Calculated properties

* hafnium tin oxide HfSnO₄ (No. 65): HSE06@PBE calculated smallest direct gap 3.892 eV
* Y3Si6N11 (P4bm), at 9 GPa: HSE06@PBE calculated smallest direct gap 4.601 eV
* silver lithium scandium chloride Ag₂LiScCl₆ (No. 225), 6 GPa: PBEsol calculated smallest direct gap 1.558 eV
* ordered Ge₀.₁Si₀.₉ (No. 82), under biaxial strain of -1.6% in the (001) plane: PBE calculated smallest direct gap 1.027 eV
* barium lead tungsten oxide Ba₂PbWO₆ (No. 87), in the unit cell of Ba₂CaWO₆: HSE06@PBE calculated smallest direct gap 2.685 eV
* ordered LiTa₀.₅Nb₀.₅O₃ (No. 146), under biaxial strain of -2.25% in the (11-20) plane: PBEsol calculated smallest direct gap 3.568 eV
* Sr₂BaPAs (No. 99): HSE06 calculated smallest direct gap 1.938 eV
* aluminum antimonide AlSb, under biaxial strain of -1.5% in the (001) plane: GW (G0W0@LDA) calculated smallest direct gap 2.271 eV [experimental value: unstrained AlSb (zincblende, F-43m): smallest direct gap 2.22 eV]
* ordered InGa₀.₅Al₀.₅O₃ (No. 8), uniaxial strain ε = +2.25% along [010]: HSE06@PBE calculated smallest direct gap 3.621 eV
* wurtzite GaSb (P63mc), started as wurtzite: PBE (remark: doubtful: the gap is so narrow that the bands may be crossed or inverted) calculated smallest direct gap 0.062 eV [experimental value: GaSb (P63mc): band gap 0.84 eV (nanostructure, monochromated valence EELS onset)]
* Sc₂H₃P₃O₉ (No. 176), under biaxial strain of -1.5% in the (0001) plane: r2SCAN calculated smallest direct gap 5.325 eV
* ordered Ba₀.₇₅Sr₀.₂₅O (No. 221), uniaxial strain ε = +3% along [001]: HSE06@PBE calculated smallest direct gap 3.560 eV
* indium gallium aluminum phosphide InGaAlP₃ (No. 156), in the unit cell of InGaAlAs₃: WC calculated smallest direct gap 0.554 eV
* 3R-GaSe: HSE06@PBE calculated smallest direct gap 1.704 eV [experimental value: band gap 2.0 eV]
* Cd₃SSe₂ (No. 156): LDA calculated smallest direct gap 0.427 eV
* silver gallium telluride AgGaTe₂ (No. 122): PBE calculated smallest direct gap 0.158 eV [experimental value: band gap 1.32 eV]